Calculations on rhombohedral Al1 P1 Pt2 Ti2 (R3m, rhombohedral) with PBEsol yield a conduction-band effective mass of 0.55 mₑ.

With PET-OMat-S (machine-learned potential), we obtain for trigonal ordered Si$_{1.5}$Ge$_{0.5}$C (P3m1, trigonal) an arithmetic mean of the Voigt and Reuss shear moduli of 53.15 GPa, an E$_{VRH}$ of 140.8 GPa, an elastic stiffness constant C$_{11}$ of 210.2 GPa, an elastic stiffness constant C$_{12}$ of 75.86 GPa, an elastic stiffness constant C$_{13}$ of 101.1 GPa and an elastic stiffness constant C$_{33}$ of 231.6 GPa.

Calculations on In2AlNP2 (P3m1) with PBEsol yield a formation energy from the elements of -0.2 eV per atom.

Calculations on orthorhombic As2 Ga3 P1 (Imm2, orthorhombic) with PBEsol yield a volume per atom of 22 Å³ per atom.

Calculations on Ca2FeTaO6 (P4/mmm) (on the lattice of Pb2FeTaO6) with PBEsol yield a calculated band gap of 0.0 eV.

Calculations on antiperovskite Sc3InN (Pm-3m) (-3% biaxial strain in the (001) plane) with PBEsol yield a lowest optical phonon frequency at Γ (imaginary shown as negative) of 159.2 1/cm.

Calculations on monoclinic Pt1 S4 W1 (P2/m, monoclinic) with rev-vdW-DF2 yield a volume per atom of 19 Å³ per atom.

Calculations on trigonal ordered Cd$_{0.5}$Zn$_{0.5}$S (P3m1, trigonal) (uniaxially strained by -1% along [0001]) with PET-OMAD-S (machine-learned potential) yield a strain energy of 0.657 meV per atom and an axial stress under uniaxial loading (tensile positive) of -0.953 GPa.

With SCAN, we obtain for trigonal Al5 B1 N8 Y2 (P3m1, trigonal) (under 9 GPa) a calculated lowest direct band-gap energy E$_{dir}$ of 2.815 eV.

Calculations on tetragonal O6 Pb2 Sn1 Ti1 (I4/m, tetragonal) with PBEsol yield a volume per atom of 13 Å³ per atom.

Calculations on tetragonal La2 O6 Si1 Zn1 (P4/mmm, tetragonal) with SevenNet-l3i5 (machine-learned potential) yield a lowest optical phonon frequency at Γ (imaginary shown as negative) of -273.0 1/cm.

With PBEsol, we obtain for rutile NbO2 (P42/mnm) (at 9 GPa) a volume per atom of 11 Å³ per atom. Experimentally, NbO2 (I41/a) at ambient pressure has a volume of 11.69 Å³/atom (diffraction).

With HSE06@PBE, we obtain for trigonal Ca1 I6 Pb2 (P3m1, trigonal) (under biaxial strain of -0.75% in the (0001) plane) a calculated band gap of 3.0 eV.

With MACE-MPA-0 (machine-learned potential), we obtain for MgBe3O4 (P3m1) a bulk elastic modulus of 162 GPa.

Calculations on Y2OTe2 (P-6m2) with PBE yield a formation energy from the elements of -1.9 eV per atom.

With SevenNet-l3i5 (machine-learned potential), we obtain for tetragonal Al1 Nb1 O6 Pb2 (P4/mmm, tetragonal) a volume per atom of 13 Å³ per atom.